compound & space group & case & functional & remark & result & measured \\
\hline
(Ga, Sn)-codoped Ge (N_Ga = 10^20.44 cm⁻³, N_Sn = 10^20 cm⁻³, T$_{growth}$ = 900 °C) & - & - & HSE (25% exact exchange in Si, 33% in Ge) defect energies with mass action & - & decimal logarithm of the hole number density per cubic centimetre 20.44 & - \\
monoclinic Ta$_{3}$O$_{4}$F$_{7}$ & C2/m & - & r²SCAN+rVV10 & - & V/N 14 Å^3/atom & - \\
NV⁻ defect with three side germanium atoms in cubic SiC strained by (−2, −2, +2)% & - & - & ΔSCF r²SCAN & - & zero-phonon transition energy 1.343 eV & - \\
hexagonal VNdO$_{4}$ & P6$_{2}$22 & - & DFT (r2SCAN) & - & formation enthalpy -3.2 eV per atom & - \\
CN|Si2Ge3Si1|F at +2.5% strain with 18×10¹² electrons per cm² & - & - & Quantum ESPRESSO (PBE, charged gate) & - & Stark shift of the band gap -108 meV; gate electrode voltage -1.95 V; capacitance-equivalent thickness t$_{CET}$ 1.75 nm & - \\
tetragonal Co$_{4}$W$_{2}$Rb$_{3}$As$_{6}$ & I4/mmm & - & DFT (r2SCAN) & - & volumetric mass density 6.78 g cm⁻³; atomisation energy per atom 3.94 eV per atom; total density of states (TDOS) at E$_{F}$ 0.299 per eV per atom & - \\
oxygen-bridged dimer HO–Si(O)–O–Si–CCH at a strain of +0.5% & - & - & VASP (PBE, half hole) & - & O 1s XPS peak shift -0.05 eV; ΔE$_{B}$(Si 2p) of the right atom 1.40 eV & - \\
cubic GaY & Pm-3m & - & DFT (r2SCAN) & - & V/N 23 Å^3/atom & GaY (Cmcm): volume = 23.79 Å³/atom (diffraction) \\
BaSiO3 & P212121 & - & r²SCAN+rVV10 & - & volumetric mass density 4.49 g cm⁻³; E$_{hull}$ (compound itself excluded from the hull) 7 meV atom⁻¹; atomisation energy per atom 6.39 eV per atom & density = 4.399 g/cm³ (orthorhombic, 298 K) \\
Gd2Pt & Pnma & compare: elements & DFT (PBEsol) & - & band gap calculated with the PBEsol functional 0.00 eV & - \\
orthorhombic Tl$_{6}$Se$_{2}$IBr & Pmn2$_{1}$ & - & HSE06+D3 & - & magnetic moment per atom 0.0 μ_B/atom & - \\
orthorhombic RuThB$_{2}$ (111) & Pnma & - & DFT (PBE) & - & E$_{vac}$ − E$_{F}$ 3.3 eV & - \\
tin in silver at −1.5 GPa and 425 °C & - & - & DFT (PBEsol) & positive pressure is hydrostatic tension & impurity–vacancy binding energy 0.187 eV; solute–vacancy exchange barrier 0.511 eV; attempt frequency 2.06 THz & - \\
orthorhombic Mg$_{2}$Sc & Cmmm & - & DFT (r2SCAN) & - & V/N 23 Å^3/atom & - \\
rhombohedral Sr$_{2}$NBr & R-3m & - & DFT (r2SCAN) & - & magnetic moment per atom 0.0 μ_B/atom & - \\
triclinic Zn$_{2}$Pb$_{5}$F$_{14}$ & P-1 & - & DFT (r2SCAN) & - & E$_{hull}$ (compound itself excluded from the hull) 30 meV atom⁻¹ & - \\
cubic TcCuO$_{4}$ & Fd-3m & - & DFT (r2SCAN) & - & magnetic moment per atom 0.0 μ_B/atom & - \\
rhombohedral TiNF (0001) & R-3m & - & r²SCAN+D4 & - & specific surface energy 0.2 J m⁻² & - \\
tetragonal SnThBr$_{6}$ & P4$_{2}$/m & - & r²SCAN+rVV10 & - & volumetric mass density 5.55 g cm⁻³; E$_{hull}$ (compound itself excluded from the hull) 83 meV atom⁻¹; atomisation energy per atom 3.80 eV per atom & - \\
hexagonal AgBaSb & P6$_{3}$/mmc & - & r²SCAN+rVV10 & - & magnetic moment per atom 0.0 μ_B/atom & - \\
cubic PdAs$_{2}$ (100) & Pa-3 & - & learned potential, on a structure that it relaxed and DFT didn't & - & MLIP adsorption energy E$_{ads}$ of O at the MLIP-relaxed geometry 1.41 eV; adsorption energy E$_{ads}$ of OOH (structure optimized and energy computed with a machine-learning interatomic potential) 3.79 eV; ΔE$_{ads}$(O) − ΔE$_{ads}$(OOH) (MLIP energies, MLIP-relaxed geometry) -2.38 eV & - \\
cubic IrMgLi$_{2}$ & F-43m & - & DFT (r2SCAN) & - & formation enthalpy -0.1 eV per atom & - \\
Hf2TaSe2S4 & R-3m & - & DFT (r2SCAN) & - & volumetric mass density 6.47 g cm⁻³; E$_{hull}$ (compound itself excluded from the hull) 18 meV atom⁻¹; atomisation energy per atom 5.67 eV per atom; total density of states (TDOS) at E$_{F}$ 0.15 per eV per atom & - \\
rhombohedral AlCoLa$_{2}$O$_{6}$ & R-3 & - & r²SCAN+U & - & computed smallest valence-to-conduction band separation at the same k-point 2.67 eV & - \\
AgZnF3 & Pm-3m & - & r²SCAN+rVV10 & - & V/N 12 Å^3/atom & volume = 11.77 Å³/atom (diffraction) \\
AlN: AlN with 1 B, 1 Sc and 1 H added, and 2 Al removed, in charge state −1, structure cb25fe & - & - & our DFT code (PBEsol) & - & energy relative to the starting structure -1.87 eV & - \\
tetragonal Pd$_{2}$SrP$_{2}$ & I4/mmm & - & DFT (PBE) & - & V/N 18 Å^3/atom & volume = 17.48 Å³/atom (diffraction) \\
cubic Ir$_{2}$Ba & Fd-3m & - & DFT (r2SCAN) & - & volumetric mass density 14.19 g cm⁻³; atomisation energy per atom 5.55 eV per atom; total density of states (TDOS) at E$_{F}$ 0.69 per eV per atom & - \\
delafossite AlCuO$_{2}$ & R-3m & - & hybrid DFT (HSE06) & - & magnetic moment per atom 0.0 μ_B/atom & - \\
rhombohedral Gd$_{2}$La$_{2}$Ba$_{3}$O$_{9}$ & R3 & U: 5, valence: 3 & r²SCAN+U, with Gd³⁺ and U = 5 eV & - & top of the occupied 4f states (r2SCAN+U) -4.5 eV; lowest-lying empty 4f level position calculated with r2SCAN + Hubbard U 7.1 eV & - \\
tetragonal Ta$_{2}$SrO$_{6}$ & P4/mmm & - & DFT (r2SCAN) & - & V/N 14 Å^3/atom & Ta2SrO6 (Pnma): volume = 13.12 Å³/atom (diffraction) \\
monoclinic VAlO$_{4}$ & C2/m & - & r²SCAN+rVV10 & - & volumetric mass density 3.73 g cm⁻³; E$_{hull}$ (compound itself excluded from the hull) -28 meV atom⁻¹; atomisation energy per atom 6.24 eV per atom & - \\